Simulation summary

With r2SCAN+rVV10, we obtain for LaAg2SnSe4 (P2/m) a calculated E_g of 0.0 eV.
Calculations on Ni(O2)Cl (P-1) with HSE06 yield a calculated E_g of 1.1 eV.
Calculations on K2Mg(NH2)4 (P21/c) with HSE06 yield a calculated E_g of 4.0 eV.
With HSE06, we obtain for CuAlGe2S6 (C2/c) a calculated E_g of 2.4 eV.
With HSE06, we obtain for Rb6MgF8 (Fm-3m) a calculated E_g of 6.8 eV.
With HSE06, we obtain for ZnFe2AsO4 (C2/c) a calculated E_g of 0.0 eV.
Calculations on Sc4PTe3 (Cmmm) with r2SCAN yield a calculated E_g of 0.0 eV.
Calculations on C10H8N6O4Tl2 (P2_1/c) with HSE06 yield a calculated E_g of 3.3 eV.
Calculations on YRh2PdGa4 (R-3m) with r2SCAN yield a calculated E_g of 0.0 eV.
With HSE06, we obtain for Ba3ScNp2O9 (Cm) a calculated E_g of 2.5 eV.
Calculations on CuGa2(SeO3)4 (P2_1/c) with HSE06 yield a calculated E_g of 4.0 eV.
Calculations on EuHCl (europium hydride chloride) (P4/nmm) with HSE06 yield a calculated E_g of 2.3 eV.
Calculations on K3SbS4 (I-43m) with HSE06 yield a calculated E_g of 3.4 eV.
Calculations on C8H16Cl2O4Pu (P-1) with HSE06 yield a calculated E_g of 2.7 eV.
With HSE06, we obtain for Cs2KUBr6 (Fm-3m) a calculated E_g of 2.7 eV.
Calculations on Au4SnBi (F-43m) with r2SCAN yield a calculated E_g of 0.0 eV.
Calculations on Ac2NHTe (I-4m2) with HSE06 yield a calculated E_g of 1.5 eV.
With r2SCAN, we obtain for Ni4IrCu4 (I4/mmm) a calculated E_g of 0.0 eV.
Calculations on CsCaZnF6 (C2/m) with HSE06 yield a calculated E_g of 0.7 eV.
With r2SCAN, we obtain for RhCuZnGa (Pmmm) a calculated E_g of 0.0 eV.
Calculations on C7H12Cl3NO4S (P-1) with HSE06 yield a calculated E_g of 3.9 eV.
With HSE06, we obtain for monoclinic KClO3 (P21/m) a calculated E_g of 7.2 eV. When it is measured, the band gap is 8.0 eV (reflection and photoemission yield spectra).
With HSE06, we obtain for Mn13Cr3O32 (C2/m) a calculated E_g of 2.1 eV.
With HSE06, we obtain for ZnTiSb(PO4)3 (R3c) a calculated E_g of 2.4 eV.